First-principles data

## Fe-Ni compound Fe2Ni (P-3m1)
MACE-MPA-0 (machine-learned potential) results
ΔEf: 0.1 eV per atom

## potassium lithium tantalum oxide (KLiTa2O6) (R3), (0001) plane strained biaxially by +1.2%
CHGNet 0.3.0 (machine-learned potential) results
cell volume per atom: 13 A^3/atom

## rubidium lead oxide (Rb2PbO3) (Cmcm), -0.8% axial strain in the [100] direction
PBE+D3 results
cell volume per atom: 21 A^3/atom
experiment: unstrained Rb2PbO3 (Cmc21): volume 20.34 Å³/atom (diffraction)

## BaPbSn2O6 (Pmm2), +1% biaxial strain in the (100) plane
DFT-PBE results
cell volume per atom: 15 A^3/atom

## lanthanum scandium oxide (LaScO3) (I4/mcm)
DFT-HSE06 results
computed bandgap energy: 4.7 eV
experiment: LaScO3 (Pnma): band gap 6.0 eV (onset of optical conductivity)

## Nb8C3N5 (Pmmm), (001) plane strained biaxially by +1.5%
PET-MAD-S 1.6 (machine-learned potential) results
strain energy: 6.186 meV per atom
mean in-plane stress σ∥ (positive = tensile): 5.728 GPa

## LaSi2TaO8 (I-4m2)
SevenNet-l3i5 (machine-learned potential) results
frequency of the lowest Γ-point optical mode (negative values denote imaginary frequencies): 93.51 cm-1

## V-W compound VW2 (Fmmm)
DFT-PBEsol results
density of states within about 0.2 eV of the Fermi energy: 0.547 states/eV per atom
⟨vF⟩: 6.368 10⁵ m/s

## bulk Janus 3R-MoSSe
GFN1-xTB (tight binding) results
remark: doubtful: it relaxed to a cell whose proportions differ from the given one's by over 8%
cell volume per atom: 19 A^3/atom

## cesium lead chloride (CsPbCl3) (Amm2)
DFT-PBE results
calculated density: 4.040 g/cc
average nearest-neighbor distance: 3.035 Å
lattice parameter a: 5.792 Å
lattice parameter b: 11.26 Å
cell parameter along the c axis: 11.26 Å
d_min(Pb–any atom): 2.890 Å
experiment: CsPbCl3 (cubic perovskite, Pm-3m): density 4.168 g/cm³ (323 K, X-ray)

## V5B2Si (I4/mcm)
r2SCAN+rVV10 results
density of states within about 0.4 eV of the Fermi energy: 0.429 states/eV per atom

## ordered AlAs0.5Sb0.5 (R3m), (10-10) plane strained biaxially by +2.4%
DFT-PBE results
cell volume per atom: 28 A^3/atom

## cubic ZrO2, under 16 GPa
DFT (LDA) results
remark: without LO-TO splitting
highest optical phonon frequency at Γ: 636 cm-1
experiment: ZrO2 (monoclinic, P21/c) at ambient pressure: highest zone-centre phonon 757 cm⁻¹ (highest Raman-active mode, Raman spectroscopy)

## Ag-In-Cu-Sn compound AgInCuSn (Pm), under 0.5 GPa
DFT-PBE results
density of states within about 0.2 eV of the Fermi energy: 0.362 states/eV per atom

## PtNi3Al4 (R3)
MACE-MPA-0 (machine-learned potential) results
VRH shear modulus G: 73.96 GPa
Young's modulus E in the Hill approximation: 193.0 GPa
elastic modulus C11: 260.2 GPa
elastic modulus C12: 114.0 GPa
elastic modulus C13: 121.0 GPa
elastic modulus C33: 252.2 GPa

## GaB3N2As2 (P3m1)
rev-vdW-DF2 results
cell volume per atom: 13 A^3/atom

## TaSiC2 (P3m1), +2.25% biaxial strain in the (0001) plane
DFT-PBE results
density of states within about 0.2 eV of the Fermi energy: 0.191 states/eV per atom
strain energy: 14.93 meV per atom
mean in-plane stress σ∥ (positive = tensile): 8.386 GPa

## Sn-Bi compound Sn5Bi (R-3m)
PET-OMat-S (machine-learned potential) results
remark: without LO-TO splitting
highest optical phonon frequency at Γ: 118 cm-1

## ZnCNi3 (Pm-3m)
DFT-PBE results
density of states within about 0.2 eV of the Fermi energy: 0.840 states/eV per atom
unscreened plasma energy averaged over polarisation directions: 3.503 eV
directionally averaged resistivity–mean free path product: 11.04 10⁻¹⁶ Ω m²

## copper scandium gallium oxide (Cu4Sc3GaO8) (P-3m1)
MACE-MPA-0 (machine-learned potential) results
VRH shear modulus G: 44.76 GPa
Young's modulus E in the Hill approximation: 121.1 GPa
elastic modulus C11: 200.6 GPa
elastic modulus C12: 79.40 GPa
elastic modulus C13: 94.93 GPa
elastic modulus C33: 336.4 GPa

## Sc2InGaO6 (R3), -3.6% biaxial strain in the (0001) plane
SevenNet-l3i5 (machine-learned potential) results
strain energy: 31.76 meV per atom
mean in-plane stress σ∥ (positive = tensile): -12.22 GPa

## SnS (Fm-3m), on the lattice of PbS
DFT-r2SCAN results
average nearest-neighbor distance: 2.987 Å
average distance from the Sn site to its 6 nearest neighbors: 2.987 Å

## ordered W0.75Mo0.25S2 (P-6m2)
DFT-PBEsol results
remark: doubtful: it includes the strain energy of another functional's geometry
ΔEf: -0.9 eV per atom

## AsSbSeTe2, sheet
DFT-r2SCAN results
conduction band minimum below the vacuum level: 4.0 eV

## ordered Cd0.5Hg0.5Te (Cm)
MACE-MPA-0 (machine-learned potential) results
energy relative to the Cm ordering with 39% unlike pairs: -0.747 meV per atom

## calcium zinc oxide (CaZnO2) (P3m1)
SevenNet-0 (machine-learned potential) results
ΔEf: -2.1 eV per atom

## tin molybdenum sulfide (SnMoS4) (P-6m2), (0001) plane strained biaxially by -0.75%
DFT (LDA) results
frequency of the lowest Γ-point optical mode (negative values denote imaginary frequencies): 38.94 cm-1

## 2H-GaSb, under 2 GPa
DFT (LDA) results
cell volume per atom: 27 A^3/atom

## W2Re (Fmmm), +2% biaxial strain in the (001) plane
DFT (LDA) results
computed bandgap energy: 0.0 eV

## FeNiB2 (Pmc21), -0.75% uniaxial strain along [100]
DFT-PBE results
strain energy: 0.578 meV per atom
σ_uniaxial (tensile > 0): -2.370 GPa

## zinc-blende BP (F-43m), +2.4% biaxial strain in the (110) plane
MACE-MPA-0 (machine-learned potential) results
cell volume per atom: 12 A^3/atom
experiment: unstrained BP (F-43m): volume 11.77 Å³/atom (diffraction)

## Ti2SiN (R-3m)
PET-OMat-S (machine-learned potential) results
compression modulus: 164 GPa